Ce1 H4 Sr1 [P4/mmm], pH: 7
functional: a Pourbaix diagram (r2SCAN, with tabulated energies of ions and oxides)
ΔG$_{pbx}$ (pH 7, 0 V): 1.45 eV per atom
atomic fraction lost to dissolution or gas evolution at pH 7 and 0 V (excluding O and H): 100 %
volume of O-bearing solid corrosion products normalized to the volume of material consumed (pH 7, 0 V): 0.0